formula & space group & system & method & remark & highest Γ-point phonon frequency [cm-1] & experiment \\
\hline
GeO$_{4}$Zr & I4$_{1}$/amd & (001) biaxial strain, ε = -1% & DFT (PBEsol) & without LO-TO splitting & 898 & unstrained GeO4Zr (I41/a): highest zone-centre phonon = 802 cm⁻¹ (powder, Raman spectroscopy) \\
PbTa2O6 & P4/mmm & - & r2SCAN meta-GGA & without LO-TO splitting & 886 & - \\
Rh$_{3}$Zr & Pm$\bar{3}$m & same cell size and shape as TiRh$_{3}$ & HSE06 hybrid DFT & without LO-TO splitting & 268 & - \\
Ge$_{2}$NiPd$_{2}$Ru & P$\bar{4}$m2 & - & HISS & without LO-TO splitting & 300 & - \\
Ba$_{2}$F$_{2}$OSe$_{2}$V$_{2}$ & I4/mmm & - & DFT (PBEsol) & not the ground state; doubtful: it relaxed to a cell whose proportions differ from the given one's by over 8%; without LO-TO splitting & 454 & - \\
B2CS & I-42d & - & DFT (PBEsol) & without LO-TO splitting & 1021 & - \\
Ge3SnTe4 & R-3m & - & DFT (PBEsol) & without LO-TO splitting & 158 & - \\
AgCl$_{6}$MnSc & P312 & same cell size and shape as KScMnCl$_{6}$ & MACE-MPA-0 (machine-learned potential) & doubtful: it relaxed to a cell whose proportions differ from the given one's by over 8%; without LO-TO splitting & 240 & - \\
Ba$_{2}$H$_{6}$Ru & Fm$\bar{3}$m & - & HSE06 hybrid DFT & without LO-TO splitting & 1729 & - \\
CrWZr$_{4}$ & P4/mmm & - & r2SCAN meta-GGA & without LO-TO splitting & 198 & - \\
Ni$_{2}$P$_{2}$Zr & P$\bar{3}$m1 & - & DFT (PBEsol) & without LO-TO splitting & 384 & - \\
4H-SZn & P6$_{3}$mc & ε_[11$\bar{2}$0] = -2.4%, uniaxial & r2SCAN meta-GGA & without LO-TO splitting & 344 & unstrained SZn (F-43m): highest zone-centre phonon = 277 cm⁻¹ (Raman scattering at room temperature) \\
ordered Sr$_{0.5}$Ca$_{0.5}$N$_{2}$ & C2 & ε_[010] = +2%, uniaxial & MACE-MPA-0 (machine-learned potential) & without LO-TO splitting & 1473 & - \\
Ag$_{2}$KSbSe$_{4}$ & I$\bar{4}$2m & (100) biaxial strain, ε = -0.5% & DFT (PBEsol) & without LO-TO splitting & 240 & - \\
RbGaH4 & F-43m & +1% biaxial strain in the (111) plane & DFT (PBEsol) & without LO-TO splitting & 1792 & - \\
BaMg2P2O8 & P-3 & - & WC & without LO-TO splitting & 1160 & - \\
O$_{5}$SeTi$_{6}$ & P$\bar{6}$2m & (10$\bar{1}$0) biaxial strain, ε = +1% & CHGNet 0.3.0 (machine-learned potential) & without LO-TO splitting & 424 & - \\
Cl$_{4}$CsK$_{2}$Tl & P2/m & (001) biaxial strain, ε = +1.6% & DFT (PBEsol) & without LO-TO splitting & 151 & - \\
BCo & P$\bar{6}$m2 & - & DFT-LDA & without LO-TO splitting & 600 & - \\
MoSe$_{4}$Sr & I4$_{1}$/a & - & r2SCAN meta-GGA & without LO-TO splitting & 352 & - \\
MgZnO2 & P-3m1 & at 5 GPa & DFT (PBEsol) & without LO-TO splitting & 666 & - \\
MgRu$_{2}$V & P4/mmm & - & DFT (PBEsol) & without LO-TO splitting & 332 & - \\
LaZnCu4 & F-43m & - & DFT (PBEsol) & without LO-TO splitting & 261 & - \\
HfNbFe & Imma & - & PET-OMat-S (machine-learned potential) & without LO-TO splitting & 317 & - \\
ordered SrS$_{0.75}$Se$_{0.25}$ & Pm$\bar{3}$m & - & r2SCAN meta-GGA & without LO-TO splitting & 204 & - \\
CaCdS$_{4}$Zn$_{2}$ & Amm2 & - & vdW-DF2 & without LO-TO splitting & 297 & - \\
ordered ZrS$_{0.5}$Se$_{1.5}$ & P$\bar{1}$ & - & rVV10 & without LO-TO splitting & 290 & - \\
ordered Hg$_{0.25}$Zn$_{0.75}$Se$_{0.5}$Te$_{0.5}$ & Pm & - & PET-OMat-S (machine-learned potential) & without LO-TO splitting & 198 & - \\
C$_{2}$Ge$_{6}$PbSi$_{7}$ & Imm2 & ε_[001] = +0.8%, uniaxial & MACE-MPA-0 (machine-learned potential) & without LO-TO splitting & 480 & - \\
TiZn5 & Cmmm & on the lattice of HfZn5 & HSE06 hybrid DFT & without LO-TO splitting & 238 & - \\
ordered InP$_{0.4}$Sb$_{0.6}$ & Imm2 & - & PET-MAD-S 1.6 (machine-learned potential) & without LO-TO splitting & 312 & - \\
B2S3 & Cmc21 & +0.5% uniaxial strain along [100] & r2SCAN meta-GGA & without LO-TO splitting & 716 & - \\